Simulation summary

Within PET-OMat-S (machine-learned potential), WN in F-43m is found to have a volume per atom of 12.6 Å³ per atom. When WN (P-6m2) is measured, the volume is 10.23 Å³/atom (diffraction).

Ga$_7$P$_6$As in Imm2 (+2% [100] uniaxial strain) was studied in DFT (LDA), where its computed E$_g$^dir equals 1.147 eV.

ZnSiS$_3$ in R3c was studied in WC, where its volume per atom equals 16.8 Å³ per atom.

beta′-ZnAg in Pm-3m was studied in PET-MAD-S 1.6 (machine-learned potential), where its B$_0$ equals 89 GPa.

CoAsP in P21 (-3.6% biaxial strain in the (001) plane) was studied in GW (G0W0@PBE), where its computed E$_g$^dir equals 1.016 eV.

PtCoOSe in R3m (-3% uniaxial strain along [11-20]) was studied in CHGNet 0.3.0 (machine-learned potential), where its E(ε) − E(0) equals 0.657 meV/atom and its σ (uniaxial, tension positive) equals -0.571 GPa.

Within PET-OMAD-S (machine-learned potential), Ba$_3$Al$_2$Si$_2$ in Immm (under biaxial strain of +1% in the (010) plane) is found to have an E(ε) − E(0) of 1.341 meV/atom and an average in-plane stress (tensile positive) of 0.722 GPa.

Within Tersoff (force field), ordered Ge$_{0.9}$Si$_{0.1}$ in R3m is found to have a Hill shear modulus of 57.82 GPa, a VRH-averaged elastic modulus E of 139.0 GPa, a single-crystal elastic constant C11 of 160.6 GPa, a single-crystal elastic constant C12 of 40.03 GPa, a single-crystal elastic constant C13 of 32.91 GPa and a single-crystal elastic constant C33 of 167.3 GPa.

Ni$_4$MnAl$_3$ in Im$\bar{3}$m was studied in WC, where its density of states N(E) averaged over approximately E$_F$ ± 0.2 eV equals 0.565 states/eV per atom, its spin polarisation in the vicinity of the Fermi level equals -23.96 % and its largest local spin magnetic moment μ$_{spin}$ equals 3.214 Bohr magnetons.

Within DFT (LDA), ZrCu in Pm$\bar{3}$m (under biaxial strain of -0.75% in the (001) plane) is found to have a density of states N(E) averaged over approximately E$_F$ ± 0.2 eV of 1.279 states/eV per atom, an average v$_F$ of 3.234 10⁵ m/s, an E(ε) − E(0) of -0.088 meV/atom and an average in-plane stress (tensile positive) of -0.172 GPa.

trizinc diarsenide (Zn$_3$As$_2$) in Pn$\bar{3}$m was studied in PET-MAD-S 1.6 (machine-learned potential), where its volume per atom equals 20.0 Å³ per atom. Experimentally, it has a volume of 19.61 Å³/atom (diffraction).

TaMoSe$_4$ in P$\bar{6}$m2 (under biaxial strain of +3% in the (0001) plane, other dimensions fixed) was studied in PBE+D3(BJ), where its mean distance to the closest neighbouring atom equals 2.586 Å, its shortest bond length from Ta to its first coordination sphere equals 2.604 Å and its longest Ta–neighbour distance in the first coordination sphere equals 2.604 Å.

Within DFT (LDA), MgCuPCl in Pmm2 (at p = 3 GPa) is found to have a volume per atom of 19.3 Å³ per atom.

Be$_2$TaVGa$_2$ in P$\bar{6}$m2 was studied in DFT-PBEsol, where its E$_f$ equals -0.14 eV/atom.

HfTiCN in R3m was studied in DFT (LDA), where its density of states N(E) averaged over approximately E$_F$ ± 0.2 eV equals 0.298 states/eV per atom and its average v$_F$ equals 6.590 10⁵ m/s.

Within WC+SOC, half-Heusler MnPdSb is found to have a density of states N(E) averaged over approximately E$_F$ ± 0.2 eV of 0.268 states/eV per atom, an average v$_F$ of 7.973 10⁵ m/s and a largest local spin magnetic moment μ$_{spin}$ of 3.847 Bohr magnetons. As measured, it has an ordered moment of 3.95 μB (half-Heusler, for Mn, spin moment only, XMCD sum rules).

Within SCAN, Ba$_2$BiNbO$_6$ in P4/mmm is found to have a volume per atom of 15.9 Å³ per atom.

Within DFT-PBEsol, lead zirconate titanate 50/50 (Pb$_2$ZrTiO$_6$) in P4mm is found to have a lowest Γ-point phonon frequency excluding acoustic modes (imaginary reported as negative) of 40.48 1/cm, a one-third of the trace of the high-frequency dielectric tensor of 6.542, a long-wavelength index of refraction (isotropic average) of 2.558 and a n$_e$ − n$_o$ of -0.081. As measured, PbZr0.5Ti0.5O3 (alloy, P4mm) has a refractive index of 2.54 (film, ellipsometry at 633 nm). As measured, PbZr0.5Ti0.5O3 (perovskite, P4mm) has an electronic permittivity of 5.64 (film, spectroscopic ellipsometry).

Within DFT (r2SCAN), ordered In$_{0.75}$Ga$_{0.25}$N in Pm (under biaxial strain of +2% in the (001) plane) is found to have a volume per atom of 14.9 Å³ per atom.

GeHfO$_3$ in Pm$\bar{3}$m was studied in B3LYP, where its computed E$_g$^dir equals 3.333 eV.

K3NaCr2O8 in P-3m1 (-3% uniaxial strain along [0001], other dimensions held) was studied in DFT-PBEsol, where its computed band gap equals 2.90 eV.

PbNb2O6 in R3 (+0.5% biaxial strain in the (0001) plane) was studied in PBE0@PBE, where its computed E$_g$^dir equals 5.231 eV.

Ag$_2$BC$_2$ in I4/mmm was studied in SevenNet-l3i5 (machine-learned potential), where its Hill shear modulus equals 11.86 GPa, its VRH-averaged elastic modulus E equals 34.23 GPa, its single-crystal elastic constant C11 equals 145.6 GPa, its single-crystal elastic constant C12 equals 133.1 GPa, its single-crystal elastic constant C13 equals 62.44 GPa and its single-crystal elastic constant C33 equals 126.5 GPa.

Within DFT (r2SCAN), MnFe$_2$Ga$_3$O$_9$ in Cmcm is found to have a net magnetization of 0.00 μB/atom.

Ba$_3$SnTi$_2$O$_9$ in P4/mmm (at p = 15 GPa) was studied in hybrid DFT (HSE06), where its computed E$_g$^dir equals 3.458 eV.

Within Stillinger-Weber (force field), Hg4STe3 in P-4m2 is found to have a Hill shear modulus of 15.83 GPa, a VRH-averaged elastic modulus E of 42.74 GPa, a single-crystal elastic constant C11 of 70.18 GPa, a single-crystal elastic constant C12 of 32.29 GPa, a single-crystal elastic constant C13 of 39.63 GPa and a single-crystal elastic constant C33 of 62.76 GPa.

Ni6BSi2 in P-62m was studied in MACE-MPA-0 (machine-learned potential), where its volume per atom equals 10.3 Å³ per atom. Experiment gives Ni6BSi2 (P-62m) a volume of 10.38 Å³/atom (diffraction).

Within DFT-PBEsol, CrWN$_2$ in R$\bar{3}$m (remark: not the ground state) is found to have a density ρ of 11.75 g/cm3, a mean distance to the closest neighbouring atom of 2.078 Å, a lattice parameter a of 2.912 Å, a cell length c of 15.23 Å and an average distance from the W site to its 6 nearest neighbors of 2.167 Å.

Ba$_2$PbHfO$_6$ in P4/mmm was studied in DFT (r2SCAN), where its computed E$_g$^dir equals 1.813 eV.

Within PET-OMat-S (machine-learned potential), Pb3C2Ge in P3m1 is found to have an E$_f$ of 1.15 eV/atom.

Within DFT-PBEsol, ScAlSi$_2$O$_7$ in C2 is found to have a density ρ of 3.459 g/cm3, a mean distance to the closest neighbouring atom of 1.698 Å, a lattice parameter a of 6.277 Å, a cell parameter along the b axis of 8.153 Å, a cell length c of 4.603 Å and a lattice angle β of the conventional cell of 101.9 deg.

Within mBJ, Cu2ZrWO6 in R-3 is found to have a computed E$_g$^dir of 0.458 eV.